DFT results

* ordered Mg0.5Zn0.5S (space group Pna21, orthorhombic), temperature: 300: Boltzmann equation in r2SCAN+rVV10 mean lattice thermal conductivity at 300 K by the Boltzmann equation in r2SCAN 12.70 W/(m K), lattice thermal conductivity in its worst direction at 300 K by the Boltzmann equation in r2SCAN 12.09 W/(m K), ratio of the best direction's lattice thermal conductivity to the worst's at 300 K by the Boltzmann equation in r2SCAN 1.11, mean width of the phonons, as a share of their frequency, in r2SCAN with dispersion forces at 300 K 1.1 %, share of the lattice thermal conductivity that is tunnelling between modes in r2SCAN with dispersion forces at 300 K 1.53 %
* ZnSe2 (space group P-421m, tetragonal), temperature: 300, grain: 20: Boltzmann equation in r2SCAN+rVV10 mean lattice thermal conductivity at 300 K by the Boltzmann equation in r2SCAN 3.77 W/(m K), lattice thermal conductivity in its worst direction at 300 K by the Boltzmann equation in r2SCAN 1.53 W/(m K), ratio of the best direction's lattice thermal conductivity to the worst's at 300 K by the Boltzmann equation in r2SCAN 3.19, mean width of the phonons, as a share of their frequency, at 300 K by the Boltzmann equation in r2SCAN 1.13 %, share of the lattice thermal conductivity that is tunnelling between modes at 300 K by the Boltzmann equation in r2SCAN 1.49 %, mean lattice thermal conductivity in r2SCAN with dispersion forces at 300 K in grains of 20 nm 1.23 W/(m K)
* rhombohedral Al4C3 (space group R-3m, rhombohedral), temperature: 300, grain: 1: Boltzmann equation in r2SCAN mean lattice thermal conductivity at 300 K by the Boltzmann equation in r2SCAN 28.43 W/(m K), lattice thermal conductivity in its worst direction at 300 K by the Boltzmann equation in r2SCAN 28.26 W/(m K), ratio of the best direction's lattice thermal conductivity to the worst's at 300 K by the Boltzmann equation in r2SCAN 1.01, mean width of the phonons, as a share of their frequency, at 300 K by the Boltzmann equation in r2SCAN 1.21 %, share of the lattice thermal conductivity that is tunnelling between modes at 300 K by the Boltzmann equation in r2SCAN 1.19 %, mean lattice thermal conductivity in grains of 1 nm at 300 K by the Boltzmann equation in r2SCAN 1.91 W/(m K)
* Cd5OS4 (space group I-4), temperature: 300: Boltzmann equation in r2SCAN+rVV10 mean lattice thermal conductivity at 300 K by the Boltzmann equation in r2SCAN 5.18 W/(m K), lattice thermal conductivity in its worst direction at 300 K by the Boltzmann equation in r2SCAN 4.24 W/(m K), ratio of the best direction's lattice thermal conductivity to the worst's at 300 K by the Boltzmann equation in r2SCAN 1.33, mean width of the phonons, as a share of their frequency, at 300 K by the Boltzmann equation in r2SCAN 1.13 %, share of the lattice thermal conductivity that is tunnelling between modes at 300 K by the Boltzmann equation in r2SCAN 2.27 %
* Zn3Ga2Se6 (space group C2, monoclinic), temperature: 300, grain: 20: Boltzmann equation in r2SCAN mean lattice thermal conductivity at 300 K by the Boltzmann equation in r2SCAN 7.44 W/(m K), lattice thermal conductivity in its worst direction at 300 K by the Boltzmann equation in r2SCAN 7.27 W/(m K), ratio of the best direction's lattice thermal conductivity to the worst's at 300 K by the Boltzmann equation in r2SCAN 1.05, mean width of the phonons, as a share of their frequency, at 300 K by the Boltzmann equation in r2SCAN 0.93 %, share of the lattice thermal conductivity that is tunnelling between modes at 300 K by the Boltzmann equation in r2SCAN 1.38 %, mean lattice thermal conductivity in r2SCAN at 300 K in grains of 20 nm 1.79 W/(m K)
* AgTaWO6 (space group Pna21, orthorhombic), temperature: 300: Boltzmann equation in r2SCAN mean lattice thermal conductivity at 300 K by the Boltzmann equation in r2SCAN 1.49 W/(m K), lattice thermal conductivity in r2SCAN at 300 K in the worst direction 1.39 W/(m K), ratio of the best direction's lattice thermal conductivity to the worst's at 300 K by the Boltzmann equation in r2SCAN 1.13, mean width of the phonons, as a share of their frequency, at 300 K by the Boltzmann equation in r2SCAN 4.24 %, share of the lattice thermal conductivity that is tunnelling between modes at 300 K by the Boltzmann equation in r2SCAN 45.58 %
* MgCdGe2As4 (space group I-4), temperature: 300: Boltzmann equation in r2SCAN mean lattice thermal conductivity at 300 K by the Boltzmann equation in r2SCAN 8.78 W/(m K), lattice thermal conductivity in its worst direction at 300 K by the Boltzmann equation in r2SCAN 8.40 W/(m K), ratio of the best direction's lattice thermal conductivity to the worst's at 300 K by the Boltzmann equation in r2SCAN 1.07, mean width of the phonons, as a share of their frequency, at 300 K by the Boltzmann equation in r2SCAN 0.81 %, share of the lattice thermal conductivity that is tunnelling between modes at 300 K by the Boltzmann equation in r2SCAN 0.79 %
* PbZrO4 (space group P2/c, monoclinic), temperature: 300: Boltzmann equation in r2SCAN mean lattice thermal conductivity at 300 K by the Boltzmann equation in r2SCAN 8.70 W/(m K), lattice thermal conductivity in its worst direction at 300 K by the Boltzmann equation in r2SCAN 6.74 W/(m K), ratio of the best direction's lattice thermal conductivity to the worst's at 300 K by the Boltzmann equation in r2SCAN 1.49, mean width of the phonons, as a share of their frequency, in r2SCAN at 300 K 1.8 %, share of the lattice thermal conductivity that is tunnelling between modes at 300 K by the Boltzmann equation in r2SCAN 4.28 %
* chalcopyrite CdSiP2, temperature: 300, grain: 1: Boltzmann equation in r2SCAN mean lattice thermal conductivity at 300 K by the Boltzmann equation in r2SCAN 12.99 W/(m K), lattice thermal conductivity in its worst direction at 300 K by the Boltzmann equation in r2SCAN 12.22 W/(m K), ratio of the best direction's lattice thermal conductivity to the worst's at 300 K by the Boltzmann equation in r2SCAN 1.09, mean width of the phonons, as a share of their frequency, at 300 K by the Boltzmann equation in r2SCAN 0.82 %, share of the lattice thermal conductivity that is tunnelling between modes at 300 K by the Boltzmann equation in r2SCAN 0.73 %, mean lattice thermal conductivity in grains of 1 nm at 300 K by the Boltzmann equation in r2SCAN 0.460 W/(m K); vs expt.: thermal conductivity = 13.6 W/(m K) (295 K)
* ordered ZnTe0.5S0.5 (space group I-42d, tetragonal), temperature: 300: Boltzmann equation in r2SCAN+rVV10 mean lattice thermal conductivity at 300 K by the Boltzmann equation in r2SCAN 14.01 W/(m K), lattice thermal conductivity in its worst direction at 300 K by the Boltzmann equation in r2SCAN 14.00 W/(m K), ratio of the best direction's lattice thermal conductivity to the worst's at 300 K by the Boltzmann equation in r2SCAN 1.00, mean width of the phonons, as a share of their frequency, at 300 K by the Boltzmann equation in r2SCAN 1.33 %, share of the lattice thermal conductivity that is tunnelling between modes at 300 K by the Boltzmann equation in r2SCAN 1.00 %
* Cd4ZnTe5 (space group I-4), temperature: 300: Boltzmann equation in r2SCAN mean lattice thermal conductivity at 300 K by the Boltzmann equation in r2SCAN 4.51 W/(m K), lattice thermal conductivity in its worst direction at 300 K by the Boltzmann equation in r2SCAN 4.24 W/(m K), ratio of the best direction's lattice thermal conductivity to the worst's at 300 K by the Boltzmann equation in r2SCAN 1.10, mean width of the phonons, as a share of their frequency, in r2SCAN at 300 K 2.0 %
* HgGa4As4Se (space group Imm2, orthorhombic), temperature: 300: Boltzmann equation in r2SCAN+rVV10 mean lattice thermal conductivity at 300 K by the Boltzmann equation in r2SCAN 4.61 W/(m K), lattice thermal conductivity in its worst direction at 300 K by the Boltzmann equation in r2SCAN 2.60 W/(m K), ratio of the best direction's lattice thermal conductivity to the worst's at 300 K by the Boltzmann equation in r2SCAN 2.57, mean width of the phonons, as a share of their frequency, at 300 K by the Boltzmann equation in r2SCAN 1.21 %, share of the lattice thermal conductivity that is tunnelling between modes at 300 K by the Boltzmann equation in r2SCAN 2.75 %
* Zn3BeS4 (space group I-42m), temperature: 300: Boltzmann equation in r2SCAN+rVV10 mean lattice thermal conductivity at 300 K by the Boltzmann equation in r2SCAN 19.47 W/(m K), lattice thermal conductivity in its worst direction at 300 K by the Boltzmann equation in r2SCAN 19.30 W/(m K), ratio of the best direction's lattice thermal conductivity to the worst's at 300 K by the Boltzmann equation in r2SCAN 1.03, mean width of the phonons, as a share of their frequency, in r2SCAN with dispersion forces at 300 K 0.7 %
* Mg2CdZn2Te5 (space group C2, monoclinic), temperature: 300: Boltzmann equation in r2SCAN+rVV10 mean lattice thermal conductivity at 300 K by the Boltzmann equation in r2SCAN 5.97 W/(m K), lattice thermal conductivity in its worst direction at 300 K by the Boltzmann equation in r2SCAN 5.76 W/(m K), ratio of the best direction's lattice thermal conductivity to the worst's at 300 K by the Boltzmann equation in r2SCAN 1.08, mean width of the phonons, as a share of their frequency, at 300 K by the Boltzmann equation in r2SCAN 1.14 %, share of the lattice thermal conductivity that is tunnelling between modes at 300 K by the Boltzmann equation in r2SCAN 1.24 %
* Ag2HgSnTe4 (space group I-4, tetragonal), temperature: 300: Boltzmann equation in r2SCAN+rVV10 (remark: without scattering by electrons) mean lattice thermal conductivity at 300 K by the Boltzmann equation in r2SCAN 0.59 W/(m K), lattice thermal conductivity in r2SCAN with dispersion forces at 300 K in the worst direction 0.53 W/(m K), ratio of the lattice thermal conductivity in r2SCAN with dispersion forces at 300 K in the best direction to that in the worst 1.17
* ordered GaSe0.75S0.25 (space group P21/m, monoclinic), temperature: 300: Boltzmann equation in r2SCAN+rVV10 mean lattice thermal conductivity at 300 K by the Boltzmann equation in r2SCAN 15.11 W/(m K), lattice thermal conductivity in its worst direction at 300 K by the Boltzmann equation in r2SCAN 1.74 W/(m K), ratio of the best direction's lattice thermal conductivity to the worst's at 300 K by the Boltzmann equation in r2SCAN 12.92, mean width of the phonons, as a share of their frequency, at 300 K by the Boltzmann equation in r2SCAN 0.60 %, share of the lattice thermal conductivity that is tunnelling between modes at 300 K by the Boltzmann equation in r2SCAN 1.00 %